{"formula": "tetragonal CaCoRuGe₂", "sg": "I-4m2", "xc": "PBEsol", "atomic volume [Å³/atom]": 17}
{"formula": "tetragonal Sc₂FeSn₄Ge₂", "sg": "I4/mmm", "xc": "HSE06", "atomic volume [Å³/atom]": 21}
{"formula": "monoclinic ZnAl₂SnN₄", "sg": "Pm", "xc": "PBEsol", "atomic volume [Å³/atom]": 12}
{"formula": "L21 TiCo₂Al", "xc": "PBEsol", "atomic volume [Å³/atom]": 12}
{"formula": "Pb2AuO2I", "sg": "R-3m", "xc": "LDA", "atomic volume [Å³/atom]": 24}
{"formula": "tetragonal Cr₅Ir", "sg": "P4/mmm", "case": "P = 8 GPa", "xc": "MACE-MPA-0 (machine-learned potential)", "atomic volume [Å³/atom]": 12}
{"formula": "MgCuZn2Se4", "sg": "I-42m", "case": "-2% uniaxial strain along [100]", "xc": "PBEsol", "atomic volume [Å³/atom]": 23}
{"formula": "triclinic Si₂SO₃", "sg": "P1", "case": "P1-ordered, unlike-pair fraction 42%", "xc": "PBEsol", "atomic volume [Å³/atom]": 17}
{"formula": "TlSe-type In₀.₅Ga₀.₅Se", "case": "P = 2 GPa", "xc": "HSE06", "atomic volume [Å³/atom]": 25}
{"formula": "trigonal BiMn₂F₉", "sg": "P-3m1", "xc": "PBEsol", "atomic volume [Å³/atom]": 17}
{"formula": "Sn4SSe3", "sg": "C2/m", "case": "-1.6% uniaxial strain along [001]", "xc": "LDA", "atomic volume [Å³/atom]": 25}
{"formula": "MgZrF6", "sg": "P4/mmm", "case": "+2.4% biaxial strain in the (001) plane", "xc": "LDA", "atomic volume [Å³/atom]": 17}
{"formula": "hexagonal Mg₃La₃Pt₂Pd", "sg": "P-62m", "xc": "r²SCAN", "atomic volume [Å³/atom]": 24}
{"formula": "rhombohedral Au₂PSe", "sg": "R-3m", "xc": "PBEsol", "atomic volume [Å³/atom]": 18}
{"formula": "Sr2YRuO6", "sg": "C2/m", "xc": "PBEsol", "atomic volume [Å³/atom]": 14}
{"formula": "hexagonal CaIrO₃", "sg": "P6₃22", "case": "P = 6 GPa", "xc": "mBEEF", "atomic volume [Å³/atom]": 13, "lab value": "CaIrO3 (Cmcm) at ambient pressure: volume 11.31 Å³/atom (205 K, diffraction)"}